Simulation summary

Calculations on HgZnTe2 (P-4m2) (+3% biaxial strain in the (110) plane) with Stillinger-Weber (force field) yield a volume of 31.6 Å³/atom.
In experiments on unstrained SiO2 (P3221), the volume is 12.55 Å³/atom (diffraction). Calculations on α-quartz SiO2 (P3221) (+2% uniaxial strain along [11-20]) with non-SCC DFTB (tight binding) yield a volume of 12.5 Å³/atom.
Calculations on tetragonal Ta2PbSiGe4 (P-42m) (biaxially strained by -1% in the (001) plane) with DFT (PBE) yield a volume of 26.6 Å³/atom.
With DFT (PBE), we obtain for hexagonal SnGe (P63mc) a volume of 30.0 Å³/atom.